At the DFT-r2SCAN level, InVTiC [P3̄m1] shows a formation energy of -0.64 eV per atom. According to DFT-HSE06, GeSbO₂I [I4mm] has a formation energy of -0.91 eV per atom. According to DFT-HSE06, AgZrTi [I4mm] (remark: doubtful: it includes the strain energy of another functional's geometry) has a formation energy of -0.05 eV per atom. According to DFT-r2SCAN, tricalcium dinitride [P6₃/mmc] has a formation energy of -0.87 eV per atom. Measurements on Ca3N2 (Ia-3) find a formation enthalpy of -431 kJ/mol (298 K, Barin thermochemical tables). According to PBEsol+D3, ordered Rb₀.₅Na₀.₅ZnP [P3̄m1] has a formation energy of -0.40 eV per atom. At the r2SCAN+D3(BJ)-ATM level, Zn₄HfAl [P6/mmm] shows a formation energy of -0.19 eV per atom. According to SevenNet-0 (machine-learned potential), Mg6TiO8 [Fm-3m] has a formation energy of -2.78 eV per atom. According to r2SCAN+SOC, BaAs [P6̄2m] (remark: doubtful: it includes the strain energy of another functional's geometry) has a formation energy of -1.31 eV per atom. At the DFT-HSE06 level, Ta2CO [P-3m1] shows a formation energy of -0.87 eV per atom. At the r2SCAN+rVV10 level, NbBSe [R3̄m] shows a formation energy of -0.93 eV per atom. According to PET-OMat-S (machine-learned potential), CdPb₂SeTe₂ [Imm2] has a formation energy of -0.41 eV per atom. At the DFT-r2SCAN level, ordered Ti₀.₇₅Zr₀.₂₅ [P6̄m2] shows a formation energy of 0.06 eV per atom.